Formula; Space group; Case; Functional; Remark; Result; lab value
Ti3S2Se4; P-3m1; -; HSE12s; -; theoretical band gap 0.00 eV; -
Nb2Li2Se3S; P3m1; uniaxial [11-20] strain of -1.5%; HSE06; -; lowest ω_opt(Γ) (< 0 if imaginary) 47.66 1/cm; -
Al5Sb3Te3; Pmm2; -; PBEsol; -; "polycrystalline shear wave velocity 2.139 km s⁻¹; ΘD (elastic) 227.1 K"; -
TiHfZrO; Immm; -; r²SCAN; -; atomic volume 16.0 Å3/atom; -
AgP2; P21/c; -; r2SCAN+rVV10+SOC; doubtful: it includes the strain energy of another functional's geometry; E_form -0.04 eV per atom; formation enthalpy = -11 kcal/mol (298 K)
GeSi11; P3m1; -; HISS; -; theoretical direct band gap 1.910 eV; -
HfZrVN2; R3m; -; r2SCAN+SOC; -; atomic volume 12.6 Å3/atom; -
Ga2CaO4; P2_1/m; -; r²SCAN; -; E_form -2.43 eV per atom; -
Ag2MgSiSe4; I-42m; uniaxial [001] strain of -1.5%; r2SCAN+SOC; -; theoretical band gap 1.23 eV; -
NiSi; Pmmn; -; PBEsol; without LO-TO splitting; highest Γ-point phonon frequency 417 1/cm; NiSi (Pnma): highest zone-centre phonon = 398 cm⁻¹ (film, Raman scattering at room temperature)
PdMoNb2; P4/mmm; -; PBEsol; -; lowest ω_opt(Γ) (< 0 if imaginary) 130.9 1/cm; -
SO2; P2_12_12_1; strained +4.5% in shear between [001] and [010]; HSE06+BSE; -; "lowest direct exciton binding energy 3.632 eV; lowest optically allowed excitonic transition energy 3.302 eV"; -
Cu5Pd3; Cmmm; uniaxial [001] strain of +2.4%; SevenNet-0 (machine-learned potential); doubtful: it relaxed to a cell whose proportions differ from the given one's by over 8%; atomic volume 13.4 Å3/atom; -
Ti2Au2NiCuZn2; P-4m2; -; PBEsol; -; E_form -0.31 eV per atom; -
In2Ag2MgLa; P-3m1; lattice fixed to that of SrMgAg2In2; SG4; -; theoretical band gap 0.00 eV; -
GaLaTeSe; Pmc2_1; -; HISS; -; theoretical band gap 0.87 eV; -
AuS2Cl; C222_1; lattice fixed to that of AuS2Br; HSE06+D3; -; lowest ω_opt(Γ) (< 0 if imaginary) 39.92 1/cm; -
B20 MnSi; P213; +1.5% biaxial strain in the (001) plane; LDA; -; "density of electronic states g(E) within roughly 0.2 eV on either side of the Fermi level 0.884 states/eV per atom; spin polarisation in the vicinity of the Fermi level 5.52 %; maximum atom-resolved spin moment 1.799 μ_B"; unstrained MnSi (B20, P213): ordered moment = 0.4 μB (for Mn, approximate, low-temperature helical phase)
Ir6TiHfSc4; C2/m; (100)-plane biaxial strain: +1%; r2SCAN-L; -; density of electronic states g(E) within roughly 0.4 eV on either side of the Fermi level 0.485 states/eV per atom; -
Al4Se3S3; Cm; -; PET-MAD-S 1.6+D3(BJ) (machine-learned potential); -; "shear modulus (VRH average) 23.50 GPa; Young's modulus (Voigt–Reuss–Hill average) 59.23 GPa; ω_max(Γ) of the simulation cell 508.3 1/cm; energy of mixing ΔE_mix (reference states: Al2Se3 and Al2S3, both in space group P3m1) 11.70 meV atom⁻¹; Poisson's ratio νH in the Hill approximation 0.260"; -
BiSbO4; I4_1/a; -; SG4; -; atomic volume 13.5 Å3/atom; BiSbO4 (C2/c): volume = 12.86 Å³/atom (293 K, diffraction)
Au5AgPt2; I4/mmm; uniaxial [110] strain of -2%; r²SCAN; -; "lattice constant a 5.756 angstrom; c 8.131 angstrom; crystal density 18.29 g cm⁻³; average distance from each atom to its closest neighbor 2.855 angstrom; shortest Ag–neighbor distance in the first coordination shell 2.855 angstrom; longest Ag–neighbour distance in the first coordination sphere 2.897 angstrom"; -
HgMgTe2; Pmn2_1; under 2 GPa pressure; r2SCAN+SOC; -; theoretical direct band gap 0.948 eV; -
BaPdGe3; I4mm; at 0.5 GPa; LDA; -; atomic volume 20.5 Å3/atom; -
CdHgSeTe; Pmm2; -; revPBE0; -; theoretical direct band gap 1.202 eV; -
GaAg2ZnBa; I4mm; -; r2SCAN+D3(BJ); -; atomic volume 22.8 Å3/atom; -
PdCsRbC2; P3m1; -; LDA; -; E_form 0.06 eV per atom; -
half-Heusler PtTiGe; -; -; PBEsol; doubtful; εs 24.0; -
AlInCu2O4; C2/m; -; HSE06; -; theoretical band gap 2.36 eV; -
B3AlP3As; Amm2; under 1.5 GPa pressure; AM05; -; density of electronic states g(E) within roughly 0.2 eV on either side of the Fermi level 0.064 states/eV per atom; -
TaNb2HfN4; P3m1; -; r2SCAN+SOC; -; E_form -1.41 eV per atom; -
In4Sb3P; Cm; +2% axial strain along [001] at fixed cross-section; HSE06; -; "strain energy 3.049 meV atom⁻¹; tension-positive uniaxial stress 1.493 GPa"; -